Computed values

| formula | space group | case | method | remark | result | measured |
|---|---|---|---|---|---|---|
| famatinite Cu3SbS4 | I-42m | - | r²SCAN | - | a-axis lattice constant 5.371 Å; length of lattice vector c 10.74 Å; density 4.724 g/cc; mean nearest-neighbour distance 2.307 Å; shortest S–neighbor distance in the first coordination shell 2.287 Å; largest S–ligand distance in the first coordination shell 2.439 Å | a = 5.384, c = 10.77 Å (famatinite, 299 K, X-ray diffraction), density = 4.687 g/cm³ (famatinite, 299 K, X-ray density) |
| epsilon-Ag3Sn | - | (010) plane strained biaxially by +4.5% | GGA-PBEsol | - | atomic volume 19 Å³/atom | unstrained Ag3Sn (Pmmn): volume = 18.49 Å³/atom (diffraction) |
| tin disulfide | - | freestanding sheet | HSE06@PBE | - | electron affinity 4.9 eV | - |
| MgCdCl4 | - | sheet, -1% uniaxial strain in its plane, at right angles to a shortest lattice vector | GGA-PBEsol | - | ionization potential 7.9 eV | - |
| ZrN | P63/mmc | started as P-3m1 | SCAN | doubtful | mean magnitude of the group velocity on the Fermi surface 4.752 10⁵ m/s | - |
| orthorhombic Ni3 Pd3 Sn2 | Pmm2 | - | GGA-PBEsol | - | density 10.71 g/cc; mean nearest-neighbour distance 2.627 Å; a-axis lattice constant 4.415 Å; cell length b 5.564 Å; length of lattice vector c 4.626 Å; average of the 12 shortest interatomic distances from the Ni site 2.707 Å | - |
| orthorhombic boron arsenide | Fmm2 | - | GFN1-xTB (tight binding) | without LO-TO splitting | maximum zone-center phonon frequency (no LO-TO splitting) 860 cm⁻¹ | BAs (zinc blende, F-43m): highest zone-centre phonon = 698 cm⁻¹ (single crystal, 294 K, Raman spectroscopy) |
| trigonal Bi2 Ge1 S7 Sb2 | P3m1 | - | rVV10 | - | theoretical lowest direct bandgap 0.468 eV | - |
| rhombohedral silver tantalate | R-3c | - | GGA-PBEsol | - | highest zone-center phonon frequency of the computed cell 903.8 cm⁻¹ | - |
| trigonal Al1 B1 N2 | P3m1 | at 16 GPa | AM05 | - | theoretical band gap 3.9 eV | - |
| tetragonal ordered Ge0.5Si2.5N4 | I-4 | - | GGA-PBEsol | - | atomic volume 10 Å³/atom | - |
| trigonal ordered Ge0.2Si0.8C | P3m1 | - | GFN1-xTB (tight binding) | without LO-TO splitting | maximum zone-center phonon frequency (no LO-TO splitting) 768 cm⁻¹ | - |
| tetragonal ordered Sc0.25In0.25Al0.5N | I-4 | uniaxially strained by +2.4% along [001] | r²SCAN | - | theoretical band gap 2.9 eV | - |
| trigonal Fe2 Mn1 | P-3m1 | - | WC | - | net magnetic moment μ 1.7 μ_B/atom | - |
| trigonal ordered In0.75Ga0.25Se0.5S0.5 | P3m1 | (0001) plane strained biaxially by -1.2% | PBE+D3(BJ) | - | conduction-band effective mass 0.13 m0 | - |
| CsBaBr3 | Pnma | on the lattice of CsSrBr3 | DFT-LDA | - | theoretical lowest direct bandgap 4.824 eV | - |
| monoclinic ordered Ga0.5Al0.5P | Cm | uniaxially strained by +2.4% along [010] | mBJ | - | conduction-band effective mass 0.37 m0 | - |
| trigonal Ge2 In1 Sb1 Te5 | P3m1 | uniaxially strained by +0.5% along [11-20] | DFT-LDA | - | theoretical band gap 0.0 eV | - |
| zinc-blende CdTe | F-43m | - | GGA-PBEsol | - | atomic volume 34 Å³/atom | volume = 34.01 Å³/atom (diffraction) |
| beta-molybdenum disilicide | - | - | PET-OMat-S+D3(BJ) (machine-learned potential) | - | atomic volume 13 Å³/atom | MoSi2 (I4/mmm): volume = 13.42 Å³/atom (diffraction) |
| MnFePt2 | P4/mmm | on the lattice of MnFeNi2 | GGA-PBEsol | - | mean nearest-neighbour distance 2.466 Å; average of the 12 shortest interatomic distances from the Pt site 2.476 Å | - |
| orthorhombic Mn1 Ni1 Te4 Zn2 | Pmm2 | (001) plane strained biaxially by +1% | PET-OMat-S (machine-learned potential) | - | strain energy per atom 0.623 meV atom⁻¹; half-trace of the in-plane stress tensor (compression negative) 0.353 GPa | - |
| body-centered cubic gold | - | - | GGA-PBE | - | density of states N(E) averaged over approximately EF ± 0.2 eV 0.293 states/eV per atom; mean magnitude of the group velocity on the Fermi surface 13.72 10⁵ m/s; C11 131.4 GPa; C12 140.7 GPa; C44 54.21 GPa | - |
| orthorhombic Nb1 O8 Ti2 V1 | Pmmm | - | DFT-LDA | - | theoretical band gap 0.0 eV | - |
| cubic lead titanate | - | - | GGA-PBEsol | - | atomic volume 12 Å³/atom | PbTiO3 (P4mm): volume = 12.67 Å³/atom (158 K, diffraction) |
| trigonal O2 Sn1 Zn1 | P3m1 | - | GGA-PBE | - | atomic volume 16 Å³/atom | - |
| tetragonal tungsten dioxide | P4_2/mnm | using the SnO2 cell parameters | PET-MAD-S 1.6 (machine-learned potential) | without LO-TO splitting | maximum zone-center phonon frequency (no LO-TO splitting) 596 cm⁻¹ | - |
| Hf4CN | I-4m2 | -2.25% biaxial strain in the (001) plane, other dimensions held | GGA-PBEsol | - | density of states N(E) averaged over approximately EF ± 0.2 eV 0.373 states/eV per atom; half-trace of the in-plane stress tensor (compression negative) -12.68 GPa | - |
| tetragonal Hf2 N3 V1 | I4/mmm | - | PET-OMat-S (machine-learned potential) | - | lowest zone-center optical phonon frequency (negative if imaginary) 108.3 cm⁻¹ | - |
| C15 YIr2 | Fd-3m | - | PW91 | - | density of states N(E) averaged over approximately EF ± 0.2 eV 0.603 states/eV per atom | - |
| lonsdaleite silicon | - | - | PET-OMat-S (machine-learned potential) | - | polycrystalline transverse sound velocity 5.267 km s⁻¹; Debye characteristic temperature from elastic data 634.7 K | Si (Fd-3m): transverse speed of sound = 5.33 km/s; Si (diamond, Fd-3m): Debye temperature = 650 K |
| orthorhombic manganese selenate | Pnma | - | PBE+U | - | a-axis lattice constant 9.381 Å; cell length b 7.138 Å; length of lattice vector c 5.107 Å | a = 9.219 Å (powder, X-ray and neutron diffraction, on the paper's own axes) |